DFT results

formula, symmetry, system, functional, result, observed
Na2ThTi3O9, #62, -, r2SCAN, V/N 11.3 Å³ per atom, -
Li4BaZn, #164, -, r2SCAN, largest atom-resolved magnetic moment 0.06 μ_B; volume magnetization μ0M 0.02 T; magnitude of the spin polarisation of the Fermi-level density of states 4 %; FM stabilisation energy against the most favourable competing order 28.9 meV per magnetic atom, -
LaNi, #63, -, r2SCAN, intrinsic resistivity at 300 K 43.2 μΩ·cm, -
Cs2Ni3S4, Fmmm, "temperature: 600, bands: hse06, carriers: electrons, doping: 21", perturbation theory (r²SCAN), optical dielectric constant (AMSET input) 6.1, -
CaRhIn, #62, -, r2SCAN, "smallest principal plasma frequency 3.94 eV; maximum directional plasma frequency ωp,max 4.66 eV; root-mean-square band velocity at EF 5.42 10⁵ m/s; resistivity × mean free path (ρλ) 15.7 10⁻¹⁶ Ω m²; resistivity × electron MFP, best axis 12.8 10⁻¹⁶ Ω m²; resistivity scaling figure of merit ρ0 × λ (worst axis) 18.2 10⁻¹⁶ Ω m²", -
CaSn2F6, Fmm2, -, a switching path (energies and Berry phases in r²SCAN+rVV10), intrinsic coercive electric field Ec 15.8 MV/cm, -
Zr2Nb3Se, P4/nmm, -, isotropic Eliashberg theory in PBEsol, isotropic Migdal–Eliashberg critical temperature 9.5 K, -
Na2CdSe2, P3m1, -, r2SCAN, high-frequency dielectric constant 5.33, -
Li2Mg2Pt, #166, -, "r²SCAN+rVV10, for the best-conducting or the mean polarisation", lowest plasmon energy (best-conducting or mean polarization) 8.89 eV, -
Hg2GeSe4, #82, -, r²SCAN+rVV10, E_f -0.29 eV per atom, -
Cs2HfI6 (cesium hafnium iodide), #164, -, r2SCAN, V/N 45.7 Å³ per atom, Cs2HfI6 (Fm-3m): volume 43.46 Å³/atom (diffraction)
AuSbO4, Cmmm, -, r²SCAN+rVV10, theoretical density 7.70 g/cm³; signed distance to the hull of all other phases (positive above) 65 meV per atom; atomisation energy per atom 3.88 eV per atom, -